Calculated properties

## HfVS4, 2D sheet, in-plane uniaxial ε = +0.8%, ⊥ shortest lattice translation
DFT-PBEsol results
net magnetization: 0.2 μB/atom

## BaSrRuTiO6 [F-43m, No. 216]
MACE-MPA-0 (machine-learned potential) results
ΔH_f: -2.6 eV atom⁻¹

## PdCo3 [R-3m], -2.25% biaxial strain in the (0001) plane
DFT-PBE results
average DOS within approximately ±0.2 eV of the Fermi level: 1.115 states/eV per atom
⟨v_F⟩: 3.034 10⁵ m/s
spin polarisation near the Fermi level: -69.95 %
maximum local spin moment: 1.750 μB
avg. in-plane stress (+ = tension): -10.33 GPa

## GaBP2 [R3m, No. 160], (0001) plane strained biaxially by +2%, remaining dimensions unchanged
DFT-PBE results
elastic strain energy: 9.309 meV per atom
avg. in-plane stress (+ = tension): 4.482 GPa

## orthorhombic platinum monosilicide
PET-OMAD-S (machine-learned potential) results
ΔH_f: -0.7 eV atom⁻¹
measured: formation enthalpy -120 kJ/mol (298.15 K)

## Hf2SSeTe2 [Cm, No. 8], biaxial ε_∥ = -3%, (100) plane
PBE+D3(BJ) results
average DOS within approximately ±0.4 eV of the Fermi level: 0.261 states/eV per atom
elastic strain energy: 16.16 meV per atom
avg. in-plane stress (+ = tension): -3.329 GPa

## In2Ga2Sb3P [R3m, No. 160], +1.5% uniaxial deformation along [11-20]
r2SCAN+D4 results
remark: doubtful
elastic strain energy: 1.278 meV per atom

## rock-salt LaS [Fm-3m], at 1.5 GPa
DFT-PBEsol results
lattice constant a: 5.773 angstrom
volumetric mass density: 5.904 g/cm³
avg. NN distance r_NN: 2.886 angstrom
shortest La–X distance (X in the first shell): 2.886 angstrom
longest La bond length in the first coordination shell: 2.886 angstrom
volume strain ε_V: -1.599 %
measured: LaS (cubic, Fm-3m) at ambient pressure: a = 5.854 Å, density 5.75 g/cm³

## ZnCdSn2O6 [R3, No. 146]
DFT-PBE results
m_e*: 0.18 m₀

## marcasite-type RuAs2 [Pnnm], +1.5% uniaxial strain along [010], other dimensions held
SevenNet-l3i5 (machine-learned potential) results
elastic strain energy: 3.416 meV per atom
σ_uniaxial (tensile > 0): 4.221 GPa

## Ge2GaSbTe5 [Cm]
DFT-r2SCAN results
mean distance between the gallium site and the 6 closest atoms: 2.999 angstrom

## ScAlO3 [R3c], +2% uniaxial strain along [1-100], other dimensions held
DFT-r2SCAN results
direction-averaged hole mass m_h (harmonic mean): 1.070 m₀
elastic strain energy: 4.858 meV per atom
σ_uniaxial (tensile > 0): 7.752 GPa

## cubic strontium titanium oxide, -0.8% uniaxial deformation along [110]
r2SCAN+rVV10 results
cell volume per atom: 12 A^3/atom
measured: unstrained SrTiO3 (Pm-3m): volume 11.91 Å³/atom (diffraction)

## TaMoS4 [C2/m, No. 12], -1.5% uniaxial deformation along [010]
PBE+D3(BJ) results
longest S bond length in the first coordination shell: 2.457 angstrom
average lateral strain: 0.249 %

## RhPt2 [P-3m1, No. 164]
revPBE results
average DOS within approximately ±0.2 eV of the Fermi level: 1.920 states/eV per atom
⟨v_F⟩: 3.530 10⁵ m/s

## BaFe2HfO6 [R3, No. 146]
MACE-MPA-0 (machine-learned potential) results
elastic stiffness coefficient c44: 33.84 GPa
Poisson's ratio from the Hill-averaged bulk and shear moduli: 0.336
v_L (polycrystal): 5.395 km s⁻¹
transverse sound velocity v_t of the polycrystalline aggregate: 2.684 km s⁻¹
Debye temperature from elastic constants: 382.8 K

## rock-salt SnSe [Fm-3m], +2.4% biaxial strain in the (110) plane
DFT (LDA) results
elastic strain energy: 9.134 meV per atom
avg. in-plane stress (+ = tension): 2.487 GPa

## 1T-niobium(IV) selenide, biaxial ε_∥ = -3%, (0001) plane
GFN1-xTB (tight binding) results
remark: without LO-TO splitting
highest phonon wavenumber at q = 0 (without LO–TO splitting): 285 cm-1

## Ta2Mo2Co11Ni [Amm2], -0.75% biaxial strain in the (001) plane
DFT-PBE results
average DOS within approximately ±0.4 eV of the Fermi level: 0.893 states/eV per atom
spin polarisation near the Fermi level: -5.41 %
maximum local spin moment: 0.277 μB

## hcp elemental ruthenium, biaxial ε_∥ = +1%, (0001) plane
GFN1-xTB (tight binding) results
cell volume per atom: 14 A^3/atom
measured: unstrained Ru (P63/mmc): volume 13.57 Å³/atom (diffraction)

## Ca2TiReO6 [Fm-3m, No. 225]
DFT-PBEsol results
cell volume per atom: 12 A^3/atom

## fluorite hafnium dioxide
HSE06@PBE results
computed minimum direct energy gap: 5.570 eV
measured: HfO2 (phase not stated): smallest direct gap 5.9 eV

## zinc-blende InSb [F-43m]
DFT-r2SCAN results
G_VRH: 22.57 GPa
polycrystalline Young's modulus (Hill): 57.75 GPa
elastic stiffness coefficient c11: 63.73 GPa
elastic stiffness coefficient c12: 33.58 GPa
elastic stiffness coefficient c44: 29.58 GPa
Poisson's ratio from the Hill-averaged bulk and shear moduli: 0.279
measured: shear modulus 23 GPa (isotropic average), Young's modulus 61.9 GPa (zincblende, isotropic polycrystal average), C11 66.7 GPa (300 K), C12 36.7 GPa (single crystal, 298 K, adiabatic), C44 30.2 GPa (cubic ZnS structure), Poisson's ratio 0.27 (sphalerite)

## SnGeTe2 [Cm, No. 8]
DFT-PBEsol results
remark: without LO-TO splitting
highest phonon wavenumber at q = 0 (without LO–TO splitting): 147 cm-1

## InAlB2Sb4 [Cm, No. 8], biaxial ε_∥ = -3%, (001) plane
DFT-PBEsol results
average DOS within approximately ±0.2 eV of the Fermi level: 0.153 states/eV per atom
avg. in-plane stress (+ = tension): -3.775 GPa

## BiSbTe3 [P3m1, No. 156], P = 2 GPa
LDA (VWN) results
remark: doubtful: the gap is so narrow that the bands may be crossed or inverted
computed bandgap: 0.1 eV

## vanadium(III) nitride (VN) [Fm-3m, No. 225]
DFT-PBE results
bulk modulus: 314 GPa
measured: VN (Fm-3m): bulk modulus 268 GPa (single crystal, film, Voigt-Reuss-Hill average of measured single-crystal elastic constants)

## MgNbO3 [Pm-3m, No. 221]
DFT-PBE results
cell volume per atom: 13 A^3/atom

## Pb2SSe [R-3m, No. 166], P = 4.5 GPa
DFT-PBEsol results
lowest Γ-point phonon frequency excluding acoustic modes (imaginary reported as negative): 64.99 cm-1

## ScGe2SbTe5 [P3m1, No. 156], biaxial ε_∥ = +1%, (0001) plane
DFT-HSE06 results
computed minimum direct energy gap: 0.631 eV

## Mo2Zr2TiN5 [R-3m, No. 166]
MACE-MPA-0 (machine-learned potential) results
G_VRH: 90.87 GPa
polycrystalline Young's modulus (Hill): 242.6 GPa
elastic stiffness coefficient c11: 345.7 GPa
elastic stiffness coefficient c12: 174.4 GPa
elastic stiffness coefficient c13: 208.4 GPa
elastic stiffness coefficient c33: 328.7 GPa

## HfZr3O8 [C222]
r2SCAN+D3(BJ)-ATM results
remark: doubtful: it includes the strain energy of another functional's geometry
ΔH_f: -3.7 eV atom⁻¹